Calculated properties

Mg3Ni3MnO8 in R-3m was studied in PBE+U, where its largest spin moment on one atom equals 3.110 μB.

Within rev-vdW-DF2, VZr2HfS8 in P3m1, No. 156 is found to have a largest spin moment on one atom of 1.149 μB.

Within GGA-PBE, Mn2Ba2OSe2F2 in I4/mmm, No. 139 (spins alternating (101) planes) is found to have a largest spin moment on one atom of 4.443 μB and an energy relative to the ferromagnetic start of -167.7 meV per Mn atom.

Within r²SCAN, MoVSTe3 in P3m1, No. 156 (on the lattice of WMoSTe3) is found to have a largest spin moment on one atom of 1.181 μB.

AlMnF5 in Cmcm, No. 63 (spins alternating (001) planes) was studied in optB86b-vdW+U, where its largest spin moment on one atom equals 4.705 μB. When AlMnF5 (phase not stated) is measured, the ordered moment is 4.05 μB (for Mn, 1.2 K).

CrPS4 in C2/m, No. 12 (-1.5% biaxial strain in the (001) plane) was studied in r²SCAN, where its largest spin moment on one atom equals 2.743 μB. Measurements on unstrained CrPS4 (C2/m) find an ordered moment of 2.8 μB (for Cr, 3 K, neutron powder diffraction).

NiK2F4 in I4/mmm, No. 139 was studied in PBEsol+U, where its largest spin moment on one atom equals 1.847 μB. In the lab, it shows an ordered moment of 2 μB (NiK2F4 type, for Ni).

Within optB88-vdW+U, MnRb2F6 in Fm-3m, No. 225 (-1.6% biaxial strain in the (111) plane) is found to have a largest spin moment on one atom of 2.902 μB.

Within PBE+U, CrCa2SbO6 in P2_1/m, No. 11 is found to have a largest spin moment on one atom of 2.900 μB. As measured, CrCa2SbO6 (P21/c) has an ordered moment of 2.6 μB (for Cr, low-temperature neutron powder diffraction).

V2TiZrO8 in Cm, No. 8 was studied in HSE, where its largest spin moment on one atom equals 0.723 μB.

Eu2Co3Ga10 in P4/mbm was studied in PBE+U, where its largest spin moment on one atom equals 6.690 μB.

NbW2VS8 in P3m1, No. 156 (+2.25% biaxial strain in the (0001) plane) was studied in vdW-DF2, where its largest spin moment on one atom equals 0.878 μB.

Within GGA-PBEsol, YCrO3 in Pnma (remark: not the ground state) is found to have a largest spin moment on one atom of 2.985 μB. Measurements on YCrO3 (Pnma) find an ordered moment of 3 μB (orthorhombic perovskite, for Cr, neutron diffraction).

VSiC2 in P-4m2 was studied in HSE, where its largest spin moment on one atom equals 0.810 μB.

Within PBE+U, InMnBa2F9 in P2_1, No. 4 is found to have a largest spin moment on one atom of 4.660 μB.

Within r²SCAN, Cr3LuLa2O9 in P6_3cm, No. 185 is found to have a largest spin moment on one atom of 2.960 μB.